Simulation summary

Tersoff (force field) gives silica (space group C2) a mean atomic volume of 18.7 A^3/atom. In experiments on SiO2 (P3221), the volume is 12.54 Å³/atom (diffraction).
PET-OMat-S (machine-learned potential) predicts that In5SnSb3Te (space group P1) has a mean atomic volume of 37.2 A^3/atom.
PET-OMat-S (machine-learned potential) predicts that Cd2GaAl2 (space group P2/m) has a mean atomic volume of 20.5 A^3/atom.
DFT (PBEsol) predicts that GaSn3C3N (space group Pm) has a mean atomic volume of 14.8 A^3/atom.
MEAM (force field) gives NiCu2 (space group I4/mmm) (-0.8% [110] uniaxial strain) a mean atomic volume of 11.5 A^3/atom.
HSE06 hybrid DFT predicts that Cu2Au2Ag (space group C2/c) has a mean atomic volume of 15.5 A^3/atom.
BLYP predicts that RhPt2Zn (space group C2/m) has a mean atomic volume of 15.7 A^3/atom.
HSE06 hybrid DFT predicts that Ta2CSi (space group Pmn21) has a mean atomic volume of 14.0 A^3/atom.
SCAN+rVV10 predicts that GaIn3PAs3 (space group Cm) has a mean atomic volume of 25.9 A^3/atom.
SOGGA11 predicts that LiBaAlSb2 (space group I-4m2) has a mean atomic volume of 28.3 A^3/atom.
HISS predicts that Ge3Si2C (space group P3m1) (+0.5% (10-10) biaxial strain) has a mean atomic volume of 17.9 A^3/atom.
HSE06+D3(BJ) predicts that InGeSbS (space group P3m1) has a mean atomic volume of 26.5 A^3/atom.
DFT (PBEsol) gives AlZr (space group P4/nmm) a mean atomic volume of 19.0 A^3/atom.
DFT (PBEsol) predicts that ordered Cd0.25Zn0.75Te (space group P-4m2) (+0.8% (001) biaxial strain) has a mean atomic volume of 29.6 A^3/atom.
DFT (PBEsol) predicts that half-Heusler lithium zinc arsenide has a mean atomic volume of 16.9 A^3/atom.
PET-OMat-S (machine-learned potential) predicts that ScHf3Zr2 (space group P-62m) has a mean atomic volume of 22.8 A^3/atom.
r²SCAN+D3(BJ) predicts that zinc indium selenide (space group R3m) has a mean atomic volume of 26.1 A^3/atom. In experiments on ZnIn2Se4 (I-4), the volume is 26.60 Å³/atom (diffraction).
HSE06 hybrid DFT predicts that tricopper silicide (space group I4/mmm) has a mean atomic volume of 12.0 A^3/atom.
optB88-vdW predicts that La2RhGe (space group Amm2) has a mean atomic volume of 25.4 A^3/atom.
BEEF-vdW predicts that SrMgTiPt2 (space group I-4m2) has a mean atomic volume of 21.9 A^3/atom.
r2SCAN meta-GGA gives ordered Sc2Hf0.5Ti0.5Ir3 (space group C2/m) a mean atomic volume of 16.5 A^3/atom.
PET-MAD-S 1.6 (machine-learned potential) predicts that rock-salt ScS (space group Fm-3m) (-2.25% uniaxial strain along [001]) has a mean atomic volume of 17.4 A^3/atom. As measured, unstrained ScS (Fm-3m) has a volume of 17.23 Å³/atom (diffraction).
BEEF-vdW predicts that CZTS (space group I-4) (-1.2% (001) biaxial strain) has a mean atomic volume of 20.7 A^3/atom. As measured, unstrained Cu2ZnSnS4 (I-4) has a volume of 20.02 Å³/atom (293 K, diffraction).
GFN1-xTB (tight binding) gives In3P2As (space group Cm) a mean atomic volume of 27.0 A^3/atom.
r2SCAN meta-GGA predicts that ordered In0.5Ga0.5Te (space group Cm) has a mean atomic volume of 32.3 A^3/atom.
r²SCAN+D3(BJ)-ATM predicts that LaY2Cd (space group P4/mmm) has a mean atomic volume of 30.4 A^3/atom.
r2SCAN meta-GGA predicts that TiW6Ga (space group Amm2) has a mean atomic volume of 15.8 A^3/atom.
PBEsol+D3(BJ) predicts that GaCl2Br (space group C2/m) (P = 1.5 GPa) has a mean atomic volume of 25.5 A^3/atom.
DFT (PBEsol) predicts that K2HgCl4 (space group C2/m) has a mean atomic volume of 28.5 A^3/atom. Measurements on K2HgCl4 (Pnma) find a volume of 30.60 Å³/atom (diffraction).
HISS gives ordered Cd0.2Zn0.8S0.6Te0.4 (space group R3m) (+0.75% (11-20) biaxial strain) a mean atomic volume of 24.3 A^3/atom.
DFT-LDA predicts that Hf4CoAg (space group P4/mmm) has a mean atomic volume of 17.8 A^3/atom.
DFT (PBEsol) predicts that high-pressure clinoenstatite (magnesium metasilicate) (space group C2/c) (-0.75% (001) biaxial strain) has a mean atomic volume of 10.0 A^3/atom. When unstrained MgSiO3 (Pbca) is measured, the volume is 10.41 Å³/atom (diffraction).